DFT results

AgCdAlTe3 (Cm), +1.6% biaxial strain in the (001) plane, other dimensions held / HSE / calculated direct band gap 1.208 eV / energy difference ΔE with respect to the unstrained lattice 4.662 meV/atom / average in-plane stress (σxx + σyy)/2 (tensile > 0) 1.418 GPa
KRbNaHoF₆ (#216) / HSE / calculated Eg 7.32 eV
YbOCl (R-3m), -3% uniaxial strain along [11-20], other dimensions held / HSE06+BSE / binding energy Eb of the lowest-energy direct exciton 0.850 eV / lowest bright exciton energy 5.872 eV / refractive index at 589 nm including excitonic effects 1.997
Mn₄N (#221), +1.6% uniaxial deformation along [111], cell otherwise fixed / r²SCAN / magnetic moment per atom 2.83 μ_B/atom [measured: unstrained Mn4N (Pm-3m): saturation moment per atom = 0.2 μB (0 K)]
Fr₂PdF₆ (#225) / PET-MAD-S 1.6 (machine-learned potential) / bulk modulus B 34 GPa
ZnSnO₃ (#155), in the unit cell of ZnPbO₃ / r²SCAN / shear modulus (VRH average) 37.67 GPa / Hill-averaged Young's modulus 101.8 GPa / stiffness matrix element C11 204.1 GPa / stiffness matrix element C12 103.5 GPa / stiffness matrix element C13 52.53 GPa
PbSnO₃ (#148), under 6 GPa / GGA-PBEsol / V/N 14.7 Å^3/atom [measured: PbSnO3 (Fd-3m) at ambient pressure: volume = 15.39 Å³/atom (diffraction)]
KCoF3 (P4/mmm) / r²SCAN / DOS near EF (about ±0.4 eV) 0.698 states/eV per atom / maximum local spin moment 2.732 Bohr magnetons [measured: ordered moment = 3.33 μB (powder, for Co, neutron diffraction)]
SnSc₂Se₂Te₂ (#5), C2 ordering / mTASK (remark: doubtful) / hole effective mass (harmonic mean over directions) 0.367 m₀
V₅Pt₇ (#12) / PET-OMat-S (machine-learned potential) / V/N 14.5 Å^3/atom
Ni₂Pd₂Si (#65) / r²SCAN / V/N 13.3 Å^3/atom
Mn₄Cu₃Al (#71) / r²SCAN / V/N 11.3 Å^3/atom